Task: estimate the r2SCAN result for CuSScSe in P3m1, No. 156.
Answer: modulus of elasticity in shear 33 GPa and elastic modulus 89 GPa

Task: estimate the r2SCAN result for GaMn3V2 in Cmmm, No. 65.
Answer: modulus of elasticity in shear 77 GPa and elastic modulus 181 GPa

Q: What does r2SCAN give for ZnMn2S4 in Fd-3m?
A: The modulus of elasticity in shear is 17 GPa and the elastic modulus is 47 GPa.

Q: What does r2SCAN give for FeRh2Cd in P4/mmm?
A: The modulus of elasticity in shear is 78 GPa and the elastic modulus is 205 GPa.

Task: estimate the r²SCAN+rVV10 result for Al2SiTe in P-4m2, No. 115.
Answer: modulus of elasticity in shear 34 GPa and elastic modulus 85 GPa

Task: estimate the r2SCAN result for InSnZr in I4_1/amd, No. 141.
Answer: modulus of elasticity in shear 45 GPa and elastic modulus 116 GPa

Task: estimate the r2SCAN result for Be2TeSe in I-42d.
Answer: modulus of elasticity in shear 49 GPa and elastic modulus 119 GPa

Task: estimate the r2SCAN result for SmNpO4 in R-3m.
Answer: modulus of elasticity in shear 73 GPa and elastic modulus 194 GPa

Q: What does r²SCAN+rVV10 give for CdAlBiTe in R3m?
A: The modulus of elasticity in shear is 19 GPa and the elastic modulus is 51 GPa.

Task: estimate the r2SCAN result for Mn8Ge in I4/mmm.
Answer: modulus of elasticity in shear 51 GPa and elastic modulus 126 GPa

Task: estimate the r2SCAN result for Ca2MgO8Si2Sr in P-3, No. 147.
Answer: modulus of elasticity in shear 66 GPa and elastic modulus 166 GPa

Task: estimate the r2SCAN result for Cu3Se4Ti in P-43m, No. 215.
Answer: modulus of elasticity in shear 15 GPa and elastic modulus 39 GPa

Task: estimate the r²SCAN+U result for Ca2MoO6Ta in P2_1/c, No. 14.
Answer: modulus of elasticity in shear 89 GPa and elastic modulus 228 GPa

Task: estimate the r2SCAN result for Y2HfO5 in Cmcm.
Answer: modulus of elasticity in shear 51 GPa and elastic modulus 139 GPa

Q: What does r2SCAN give for Ga3MnNi4 in R-3m, No. 166?
A: The modulus of elasticity in shear is 55 GPa and the elastic modulus is 148 GPa.

Q: What does r2SCAN give for beta-VTeO4 in P21/c?
A: The modulus of elasticity in shear is 30 GPa and the elastic modulus is 71 GPa.

Task: estimate the r2SCAN result for β-silicon triboride.
Answer: modulus of elasticity in shear 139 GPa and elastic modulus 325 GPa

Task: estimate the r2SCAN result for AlN3SiSr in Cc, No. 9.
Answer: modulus of elasticity in shear 102 GPa and elastic modulus 255 GPa

Task: estimate the r²SCAN+rVV10 result for zinc blende aluminum antimonide.
Answer: modulus of elasticity in shear 32 GPa and elastic modulus 81 GPa
Experiment gives it a shear modulus of 31.9 GPa and a Young's modulus of 79.4 GPa (zincblende, isotropic polycrystal average).

Task: estimate the r2SCAN result for MAX-phase CGaV2.
Answer: modulus of elasticity in shear 132 GPa and elastic modulus 321 GPa

Q: What does r2SCAN give for Cu2PdTi2 in Immm, No. 71?
A: The modulus of elasticity in shear is 52 GPa and the elastic modulus is 139 GPa.

Task: estimate the r²SCAN+rVV10 result for AsGaInP in Cc, No. 9.
Answer: modulus of elasticity in shear 40 GPa and elastic modulus 102 GPa

Q: What does r2SCAN give for In3Na3O8Pd in R-3m, No. 166?
A: The modulus of elasticity in shear is 56 GPa and the elastic modulus is 141 GPa.

Task: estimate the r2SCAN result for Hf3Co4Ge2Si2 in Immm.
Answer: modulus of elasticity in shear 115 GPa and elastic modulus 284 GPa

Task: estimate the r²SCAN+rVV10 result for AcBi3S6 in P21/m.
Answer: modulus of elasticity in shear 21 GPa and elastic modulus 56 GPa

Task: estimate the r2SCAN result for rubidium superoxide in Immm, No. 71.
Answer: modulus of elasticity in shear 11 GPa and elastic modulus 28 GPa

Task: estimate the r2SCAN result for strontium orthoplumbate in Pbam, No. 55.
Answer: modulus of elasticity in shear 50 GPa and elastic modulus 128 GPa

Q: What does r2SCAN give for V3Ga2C in P4132?
A: The modulus of elasticity in shear is 124 GPa and the elastic modulus is 311 GPa.

Q: What does r²SCAN+rVV10 give for BaOSeZn in P6_3mc, No. 186?
A: The modulus of elasticity in shear is 26 GPa and the elastic modulus is 69 GPa.

Q: What does r2SCAN give for Cl8K6Mg in Fm-3m, No. 225?
A: The modulus of elasticity in shear is 11 GPa and the elastic modulus is 27 GPa.

Task: estimate the r2SCAN result for BFeTa in P-62m, No. 189.
Answer: modulus of elasticity in shear 187 GPa and elastic modulus 454 GPa

Task: estimate the r2SCAN result for AgHf2Pd3Zr6 in P4/mmm, No. 123.
Answer: modulus of elasticity in shear 50 GPa and elastic modulus 132 GPa